Computed values

| compound | symmetry | case | functional | remark | result | experiment |
|---|---|---|---|---|---|---|
| zinc-blende SiGe | F-43m | - | PBEsol | - | VRH shear modulus G 57.17 GPa; VRH-averaged elastic modulus E 138.8 GPa; C11 137.8 GPa; C12 52.42 GPa; C44 69.50 GPa | - |
| Nb3Sn (triniobium tin) | Pm-3m | - | PET-MAD-S 1.6 (machine-learned potential) | - | atomic volume 18.8 Å³/atom | Nb3Sn (Pm-3n): volume 18.33 Å³/atom (diffraction) |
| Ga2SbBi | P4mm | under 6 GPa pressure | PBE+D3(BJ) | without LO-TO splitting | highest phonon wavenumber at q = 0 (without LO–TO splitting) 162 cm-1 | - |
| Sr2LaCr3O8 | P4/mmm | - | PBE+U | - | magnetization M 0.00 Bohr magnetons per atom | - |
| Sr2TiSnO6 | P4/mmm | +0.5% [100] uniaxial strain | PBEsol | - | unit-cell parameter c 3.990 Å; theoretical density 5.745 g/cc; mean nearest-neighbour distance 2.130 Å; min. Sr–1NN distance 2.807 Å; longest Sr bond length in the first coordination shell 2.825 Å; mean transverse strain ε_trans -0.127 % | - |
| Sr2RuNbO6 | C2/m | biaxial ε_∥ = +1.6%, (001) plane | MACE-MPA-0 (machine-learned potential) | - | total energy per atom referenced to zero strain 4.295 meV/atom; direction-averaged in-plane stress σ_ip (positive for tension) 3.281 GPa | - |
| In3BP4 | Pmmm | - | PBEsol | - | atomic volume 18.9 Å³/atom | - |
| Pd2Au | Cmcm | at 2 GPa | PET-OMat-S (machine-learned potential) | - | atomic volume 15.9 Å³/atom | - |
| Ta4Nb4SiCN4 | C222 | biaxial ε_∥ = -1.5%, (001) plane | PBEsol | - | atomic volume 12.6 Å³/atom | - |
| LiHgP | F-43m | +1% biaxial strain in the (111) plane | PBE | - | atomic volume 19.8 Å³/atom | - |
| Li2NiZrO4 | C2/m | -0.8% uniaxial strain along [010] | PW91 | doubtful | electron effective mass m* 2.30 m0 | - |
| Ca2ZnO2Cl2 | I4/mmm | under 5 GPa pressure | r²SCAN | - | electron effective mass m* 0.72 m0 | - |